First-principles data

monoclinic Ge1 In2 Na2 S6 (Cc) was studied in DFT (PBE), where its computed band-gap energy equals 2.24 eV. Experimentally, it has a band gap of 3.17 eV (powder, 298 K, UV-vis diffuse reflectance). monoclinic rubidium indium sulfide RbInS2 (C2/c) was studied in revPBE, where its unit-cell parameter a equals 11.496 Å, its unit-cell parameter b equals 11.495 Å, its unit-cell edge length c equals 16.171 Å and its ∠(a, c) equals 100.24 deg. In experiments on it, a = 11.065, b = 11.064, c = 15.58 Å (single crystal, 153 K, single-crystal X-ray diffraction, on the paper's own axes). calcite-type cobalt carbonate was studied in B3LYP, where its computed minimum direct band gap equals 4.54 eV. monoclinic lithium triniobate (P21/c) was studied in HSEsol, where its static dielectric constant κ equals 33.0. In experiments on LiNb3O8 (P21/c), the static permittivity is 34 (ceramic, at microwave frequency). Within r2SCAN+D3, zinc-blende InAs (F-43m) is found to have a unit-cell parameter a of 6.080 Å. Experiment gives it a = 6.057 Å (zincblende, 298 K). Within revTPSS, orthorhombic silver chromate is found to have a formation energy of -0.95 eV per atom. Experiment gives it a formation enthalpy of -731.74 kJ/mol (298 K). Within vdW-DF3-opt2, D03 Fe3Ga is found to have a Fe spin magnetic moment ms of 2.41 μB. Experimentally, it has an ordered moment of 2.5 μB (for Fe). Within HISS, cotunnite-type stannous chloride (on the r2SCAN+rVV10 structure) is found to have a computed minimum direct band gap of 4.52 eV. In the lab, it shows a band gap of 3.9 eV (300 K, diffuse reflectance). h-terbium indate was studied in B3LYP (remark: 4f levels left out), where its computed band-gap energy equals 3.78 eV. Within HSE06 hybrid DFT, CdCl2-type nickel(II) chloride is found to have a formation energy of -1.27 eV per atom. Measurements on it find a formation enthalpy of -305.33 kJ/mol, or -1.0549 eV/atom (298.15 K). Within r2SCAN meta-GGA, delta′-LiAl3 (Pm-3m) is found to have a unit-cell parameter a of 4.000 Å. As measured, it has a = 4.01 Å (δ' (L1_2), precipitate in Al-Li alloys). Nb4AlC3 MAX phase was studied in rev-vdW-DF2, where its formation energy equals -0.64 eV per atom. Yb2CdS4 thiospinel was studied in HSE06+D3, where its formation energy equals -1.74 eV per atom. Within SCAN, hexagonal C1 Ge1 V2 (P63/mmc) is found to have an atomic volume of 11.6 A^3/atom. tetragonal potassium sodium tin selenide K3NaSn3Se8 (P4/nbm) was studied in r2SCAN+D3, where its unit-cell parameter a equals 8.103 Å and its unit-cell edge length c equals 13.695 Å. Bi2Ge3O9 (P63/m) was studied in rev-vdW-DF2, where its unit-cell parameter a equals 6.999 Å and its unit-cell edge length c equals 9.994 Å. In experiments on Bi2Ge3O9 (P63/m), a = 7.006, c = 9.786 Å (diffraction). Within an optimally tuned hybrid with spin-orbit coupling, monoclinic germanium phosphide (on the r2SCAN+rVV10 structure) is found to have a computed band-gap energy of 1.03 eV. As measured, it has a band gap of 0.9 eV. Within B3LYP, spinel cadmium chromium selenide (Fd-3m) is found to have a formation energy of -0.86 eV per atom. rock-salt rubidium fluoride was studied in r2SCAN0, where its unit-cell parameter a equals 5.613 Å. As measured, RbF (Fm-3m) has a = 5.64 Å (298 K). Within r2SCAN+rVV10, orthorhombic barium gadolinium indium selenide Ba2GdInSe5 (Cmc21) is found to have a unit-cell parameter a of 4.289 Å, a unit-cell parameter b of 18.856 Å and a unit-cell edge length c of 13.310 Å. In experiments on it, a = 4.269, b = 18.79, c = 13.269 Å (153 K, diffraction, on the paper's own axes). cubic europium monoxide (Fm-3m) was studied in r2SCAN meta-GGA, where its magnetic moment equals 3.48 μB/atom. In the lab, it shows a saturation moment per atom of 3.4 μB (NaCl type, 0 K). perovskite holmium cobaltite was studied in vdW-DF2, where its unit-cell parameter a equals 5.613 Å, its unit-cell parameter b equals 7.524 Å and its unit-cell edge length c equals 5.247 Å. Experiment gives it a = 5.416, b = 7.375, c = 5.144 Å (diffraction, on the paper's own axes). Within PET-OMATPES (a learned potential that was trained on r2SCAN), at its own relaxed structure and not DFT's, monoclinic beryllium hexaaluminate (P21/c) is found to have an atomic volume of 8.6 A^3/atom. monoclinic Ba1 Ga2 Ge2 O8 (P21/c) was studied in revPBE, where its formation energy equals -1.89 eV per atom. Within rev-vdW-DF2, CuSO4 (Pnma) is found to have a Cu spin magnetic moment ms of 0.56 μB. In the lab, it shows an ordered moment of 1 μB (for Cu, roughly, by neutron diffraction). CsCl-type iron monoaluminide was studied in DFT-LDA, where its G_iso equals 118 GPa, its Young's modulus (isotropic average) equals 298 GPa, its isotropic Poisson ratio ν equals 0.258, its elastic modulus C11 equals 306 GPa, its elastic modulus C12 equals 155 GPa and its elastic modulus C13 equals 155 GPa. In the lab, it shows a Young's modulus of 261 GPa (B2). Within r2SCANh, triclinic zinc molybdate (P-1) is found to have an atomic volume of 14.3 A^3/atom. As measured, it has a volume of 14.27 Å³/atom (diffraction). Ni3B (Pnma) was studied in revPBE, where its formation energy equals -0.25 eV per atom. Experiment gives it a formation enthalpy of -88.9 kJ/mol (orthorhombic, 298 K). tetragonal potassium zinc tin selenide K2ZnSn2Se6 (P4/ncc) was studied in PBE0, where its formation energy equals -0.84 eV per atom. chalcopyrite silver gallium telluride was studied in optB86b-vdW (remark: without LO-TO splitting), where its highest optical phonon frequency at Γ equals 196 1/cm. Within B3LYP, orthorhombic iron oxide Fe4O5 (Cmcm) is found to have a bulk modulus of 176 GPa. Measurements on it find a bulk modulus of 188 GPa (high-pressure Fe4O5, powder, 300 K, synchrotron XRD in diamond-anvil cell). Heusler Co2MnSi (Fm-3m) was studied in r2SCAN0, where its atomic volume equals 11.9 A^3/atom. In the lab, it shows a volume of 11.09 Å³/atom (diffraction).